Calculations on rhombohedral Ti12Pt2C6N5 (space group R-3m) with DFT-r2SCAN yield a volume of 10.6 Å³ per atom.
With revTPSS, we obtain for trigonal Ni2Ga2Si (space group P3m1) a volume of 13.0 Å³ per atom.
Calculations on AcO (space group P3m1) with r2SCAN+rVV10 yield a volume of 22.9 Å³ per atom.
Calculations on hexagonal Hf4AlBi2N2 (space group P63/mmc) with r2SCAN+rVV10 yield a volume of 18.6 Å³ per atom.
Calculations on monoclinic Hg8Cd7PdO16 (space group P21/m) (nonmagnetic calculation) with DFT-HSE06 yield a volume of 16.4 Å³ per atom.
With DFT (LDA), we obtain for trigonal Ni2ReTe6 (space group P-31m) a volume of 22.5 Å³ per atom.
With r2SCANh, we obtain for cubic Mg3N2 a volume of 12.2 Å³ per atom.
With r2SCAN+rVV10, we obtain for trigonal Cs4AsO3 (space group P-3m1) a volume of 37.2 Å³ per atom.
With DFT-r2SCAN, we obtain for trigonal KSc8Se6S6 (space group P-3m1) a volume of 26.4 Å³ per atom.
Calculations on Ag2Te3O8 (space group P212121) with DFT-r2SCAN yield a volume of 14.9 Å³ per atom.
Calculations on quaternary Heusler MnFeCoSi with DFT-r2SCAN yield a volume of 10.8 Å³ per atom.
Calculations on tetragonal CsTaO3 (space group P4mm) with r2SCAN+rVV10 yield a volume of 17.7 Å³ per atom.
Calculations on monoclinic YO(OH) (space group P21/m) with DFT-r2SCAN yield a volume of 11.0 Å³ per atom.
With DFT-r2SCAN, we obtain for trigonal Ag2GaAlO4 (space group P-3m1) a volume of 11.5 Å³ per atom.
Calculations on rhombohedral Ti4Hg2TlC3 (space group R3m) with DFT-r2SCAN yield a volume of 15.0 Å³ per atom.
Calculations on monoclinic AlGeAsO6 (space group Pc) with r2SCAN+rVV10 yield a volume of 8.9 Å³ per atom.
With DFT-PBEsol, we obtain for monoclinic NaCuO2 (space group C2/m) a volume of 11.6 Å³ per atom. Measurements on it find a volume of 11.45 Å³/atom (diffraction).
With r2SCAN+U, we obtain for ZnB2O4 (space group I-4) a volume of 8.3 Å³ per atom.
With r2SCANh, we obtain for tetragonal Ag16Al8B7PSe32 (space group P-4) a volume of 22.2 Å³ per atom.
Calculations on triclinic La8AuTa7O32 (space group P1) with DFT-r2SCAN yield a volume of 13.7 Å³ per atom.
Calculations on tetragonal PbBiAl2O5F (space group P42/m) with DFT-r2SCAN yield a volume of 12.9 Å³ per atom.
Calculations on rhombohedral Cs10Si4Te3 (space group R3m) with DFT-r2SCAN yield a volume of 48.4 Å³ per atom.
With r2SCAN+rVV10, we obtain for orthorhombic Mg2CdTeSe2 (space group Pmn21) a volume of 28.8 Å³ per atom.
With r2SCAN+rVV10, we obtain for rhombohedral CaLaAsTe (space group R3m) a volume of 30.8 Å³ per atom.